First-principles data

When P<sub>O</sub> (site 1 of 2) in PbAl<sub>2</sub>SnO<sub>6</sub> [R3, #146] (doped with 8.33% phosphorus) is calculated with revPBE+D3(BJ), the calculated energy gap between occupied and unoccupied states is 0.124 eV. We ran rVV10 on neutral V<sub>Ge</sub> in MgGe<sub>2</sub>Br<sub>6</sub> [P-3m1, #164] (36 atoms/cell) and found that its mean outward NN displacement Δr around the defect is -0.038 Å and its largest displacement magnitude among host-lattice atoms is 0.333 Å. We ran DFT-r2SCAN on W3MoGe2Si6 [Imm2] and found that its formation energy from the elements is -0.22 eV/atom. When the (11-20) face of CuNbO<sub>3</sub> [R-3c, #167] (5.1 Å thick layer) is calculated with DFT-PBEsol, the IP is 5.79 eV. When a nanosheet of Sn<sub>3</sub>S<sub>4</sub>Se<sub>2</sub> [C2/m, #12] (1 layer thick) is calculated with vdW-DF-C09, the cleavage energy E<sub>cl</sub> is 0.36 J m⁻². We ran DFT-PBE on the (100) surface of InBi [P4/nmm] (12.2 Å film) and found that its work function Φ is 3.97 eV. When IrPtSi2 [P21/m] is calculated with DFT-PBEsol, the cell length a is 5.420 Å, the b-axis lattice constant is 3.550 Å and the c is 6.035 Å. When N<sub>O</sub> (4-fold site) in Ba<sub>2</sub>ZrPbO<sub>6</sub> [I4/m, #87] (doped with 8.33% nitrogen) is calculated with DFT-PBEsol, the calculated energy gap between occupied and unoccupied states is 0.000 eV. We ran PBE+D3(BJ) on In<sub>6</sub>Se<sub>5</sub>S [Cm, #8] and found that its cell length a is 16.65 Å, its b-axis lattice constant is 4.001 Å, its c is 12.38 Å, its volumetric mass density is 5.409 g/cm3, its mean distance to the closest neighbouring atom is 2.624 Å and its angle β between the conventional lattice vectors a and c is 123.8 deg. When CaBe<sub>2</sub>Ge<sub>2</sub> [Cmme, #67] is calculated with DFT-PBE, the cell length a is 5.700 Å, the b-axis lattice constant is 5.706 Å and the c is 9.867 Å. Experiment gives GaSe (P-6m2) an ionisation energy of 5.4 eV (ultraviolet photoemission in ultrahigh vacuum). We ran rev-vdW-DF2 on a nanosheet of γ-GaSe (1 layer thick) and found that its IP is 6.00 eV. When the (111) face of IrSi<sub>2</sub> [Fm-3m, #225] (9.8 Å thick layer) is calculated with DFT (LDA), the work function Φ is 5.26 eV. We ran r2SCAN+rVV10 on neutral O<sub>i</sub> in TiMoAl<sub>6</sub> [C2/m, #12] (24-atom cell, μ<sub>i</sub> = μ<sub>i</sub>(pure element)) and found that its formation energy is -2.04 eV. We ran DFT-PBEsol on neutral V<sub>Ti</sub> in CsTiF<sub>3</sub> [Pm-3m, #221] (40-atom cell, μ<sub>i</sub> = μ<sub>i</sub>(pure element)) and found that its formation energy is -1.70 eV. We ran PET-OMat-S (machine-learned potential) on Al5PSb4 [Imm2] and found that its formation energy from the elements is -0.22 eV/atom. We ran DFT-PBE on the (10-10) surface of YSc2N3 [P-3m1] (5.7 Å film) and found that its γ<sub>surf</sub> is 2.85 J m⁻².